Calculated properties

Formula, Symmetry, Case, measured, Method, Remark, Result
La₂Zn₂I, P6̄m2, -, -, HISS, -, density of states within about 0.2 eV of the Fermi level 0.776 states/eV per atom
RbBaHgBi, F4̄3m, -, -, DFT-r2SCAN, -, hole mass (harmonic mean over directions) 0.406 m_e
Cu2In, C2/c, "+2.4% biaxial strain in the (010) plane, other dimensions held", -, PBEsol+D3(BJ), -, density of states within about 0.2 eV of the Fermi level 0.292 states/eV per atom
uzonite (tetraarsenic pentasulfide), -, -, volume 25.17 Å³/atom (diffraction), PET-MAD-S 1.6+D3(BJ) (machine-learned potential), -, volume 25 Å³/atom
BiS2, C2/c, -, "BiS2 (C2/m): optical gap 1.1 eV (at an unstated temperature, by UV-Vis-NIR spectroscopy)", DFT-HSE06, -, calculated band gap 1.1 eV
RaGa₂H₆, R3m, -, -, DFT-HSE06, doubtful, hole mass (harmonic mean over directions) 1.260 m_e
Sn₂TiS₂Se₄, P3m1, -, -, rVV10, without LO-TO splitting, highest zone-center phonon 305 cm-1
silicon(IV) sulfide (SiS₂), P2₁/c, -, SiS2 (I-42d): volume 21.34 Å³/atom (diffraction), rVV10, -, volume 23 Å³/atom
Cs₂RbIr₃S₆, Cm, -, -, DFT-PBEsol, -, formation energy -0.7 eV/atom
ScRhCuMg, F4̄3m, -, -, DFT-r2SCAN, -, density 6.168 g/cm³; mean distance to the nearest neighbour 2.742 Å; lattice constant a 6.332 Å; mean distance from the Mg site to its 8 nearest neighbours 2.742 Å
V₂SbS, R3m, -, -, MACE-MPA-0 (machine-learned potential), -, elastic constant C11 117.0 GPa; elastic constant C12 60.12 GPa; elastic constant C13 55.51 GPa; elastic constant C33 158.6 GPa; elastic constant C44 -14.21 GPa
TaCo₂Al, P4/mmm, -, -, WC, -, density of states within about 0.2 eV of the Fermi level 0.703 states/eV per atom; mean Fermi velocity 3.827 10⁵ m/s
TaRuIrCu, Pmmm, -, -, DFT-r2SCAN, -, "density of states within about 0.2 eV of the Fermi level 0.877 states/eV per atom; mean Fermi velocity 2.844 10⁵ m/s; Drude plasma energy (mean over directions) 4.619 eV; resistivity times mean free path, ρλ (mean over directions) 9.377 10⁻¹⁶ Ω m²"
ZnSc2GeN4, Pm, -, -, DFT-PBEsol, -, electron effective mass 0.22 m_e
CuAu-type NiPt, -, -, -, DFT-PBEsol, -, volume 13 Å³/atom
InGaAlBSb4, P222, -, -, PET-MAD-S 1.6 (machine-learned potential), -, volume 27 Å³/atom